First-principles data

AuTe2Cl [Cmcm, orthorhombic] by HSE → computed band gap 0.3 eV
ZrBr [R-3m, rhombohedral] by HSE → computed band gap 0.0 eV
tetragonal Zn2BaAs2 by HSEsol → computed band gap 0.1 eV; vs measured: band gap = 0.23 eV (tetragonal ThCr2Si2-type (beta), ceramic, four-probe dc conductivity)
Cu2IO6 [P42/mnm] by r²SCAN → computed band gap 0.0 eV
TlCdF3 [I4/mcm] by HSE → computed band gap 4.9 eV
cubic PbCsF3 [Pm-3m, cubic] by HSE → computed band gap 3.7 eV
InLiSe2 [C222, orthorhombic], spin-restricted by r²SCAN → computed band gap 1.8 eV; vs measured: InLiSe2 (Pna21): band gap = 2.85 eV
CdNaCsTe2 [Cccm, orthorhombic] by HSEsol → computed band gap 2.4 eV
LiLuF4 [I41/a] by r²SCAN → computed band gap 8.0 eV; vs measured: band gap = 10.4 eV (scheelite, single crystal)
Cs2O [Pbcn, orthorhombic] by GGA-PBE → computed band gap 0.7 eV; vs measured: Cs2O (R-3m): band gap = 2.0 eV
LuTlF6 [P-6, hexagonal] by DD-r2SCANH with spin-orbit coupling → computed band gap 7.4 eV
Cs2CuAuCl6 [I4/mmm] by HSE → computed band gap 1.6 eV
NaClF2 [C2/m] by HSE → computed band gap 4.5 eV
LaI3 [P6_3/m, hexagonal] by HSE → computed band gap 3.3 eV; vs measured: LaI3 (Cmcm): band gap = 3.3 eV
AlLiRb2H6 [P-3m1, trigonal] by r²SCAN → computed band gap 3.1 eV
Rb2TlAlH6 [Fm-3m] by HSE → computed band gap 1.3 eV